DFT results

- TiMo₂Si₂C₅ (R3m), (0001) biaxial strain, ε = +2%: HSE06 V/N 12.0 Å3/atom
- B20 PtAl (P213): HSE06 V/N 14.5 Å3/atom
- CdAgBi (P6₃mc): HISS V/N 25.5 Å3/atom
- ReSTe (F-43m): PET-OMat-S (machine-learned potential) V/N 21.8 Å3/atom [experiment: volume 21.19 Å³/atom (diffraction)]
- wurtzite GaAs (P63mc): r2SCAN V/N 22.7 Å3/atom [experiment: GaAs (F-43m): volume 22.59 Å³/atom (diffraction)]
- Nb₂Pd₃ (Immm), -1.5% strain applied along the [010] axis: r2SCAN V/N 15.8 Å3/atom
- KNaC2N2 (C2/c): r2SCAN V/N 18.9 Å3/atom
- L12 TiRh₃, +1.5% strain applied along the [001] axis: HSE06 V/N 13.8 Å3/atom [experiment: unstrained TiRh3 (Pm-3m): volume 13.96 Å³/atom (diffraction)]
- BiSb₃Se₄Te₂ (Cm): r2SCAN+rVV10 V/N 29.5 Å3/atom
- InAlAsSb (Pmmn): PET-OMAD-S (machine-learned potential) (remark: doubtful: it relaxed to a cell whose proportions differ from the given one's by over 8%) V/N 22.4 Å3/atom
- LaRhP (P6₃/mmc): PBEsol V/N 20.0 Å3/atom
- Al2AsSb (R3m), -1% uniaxial strain along [11-20]: PBEsol V/N 25.9 Å3/atom